Simulation summary

We ran PBE+D3(BJ) on an atomically thin sheet of β-triniobium octabromide (2 layers thick) and found that its calculated band gap is 0.23 eV. When bulk Nb3Br8 (layer-dimerized low-temperature phase, R-3m) is measured, the optical gap is 0.37 eV (single crystal, FTIR transmission spectroscopy). We ran HSE06@PBE on the scheelite-type calcium tungstate (001) surface (5.8 Å thick) and found that its ionization potential is 8.76 eV. When the NbBi (110) surface (space group I41md) (8.2 Å thick) is calculated with AM05 (remark: doubtful: it includes the strain energy of another functional's geometry), the surface energy is 0.89 J/m². We ran PET-MAD-S 1.6 (machine-learned potential) on VWMoSi6 (space group Fmm2) and found that its energy of formation is -0.40 eV per atom. We ran DFT-LDA on a (111)-oriented film of AuBi2 (t ≈ 8 Å, outermost Bi atoms replaced with Ag) and found that its density of states within about 0.2 eV of the Fermi level is 0.468 states/eV per atom. When the neutral point defect Te_i in ZnCdTe2 (space group I-42d) (32-atom supercell, referenced to the pure elements) is calculated with MACE-MPA-0 (machine-learned potential), the defect formation energy is 2.00 eV. We ran DFT (PBEsol) on the point defect P_C in Ga2CO (space group P3m1) (substituted fraction x = 1/9) and found that its lattice constant a is 3.363 Å, its lattice constant c is 5.263 Å, its mean distance from the doped site to its 4 nearest neighbours is 2.299 Å and its change in volume per atom is 4.542 %. When Mg2GeSiN4 (space group P21) is calculated with DFT-LDA, the volume is 11.1 Å³ per atom.